DFT results

Crystal  Method  Calculated Eg^dir [eV]  experiment
wurtzite InAs  HSE06 hybrid DFT  0.512  InAs (wurtzite, P63mc): band gap 0.44 eV (nanostructure, 300 K, polarized photocurrent spectroscopy)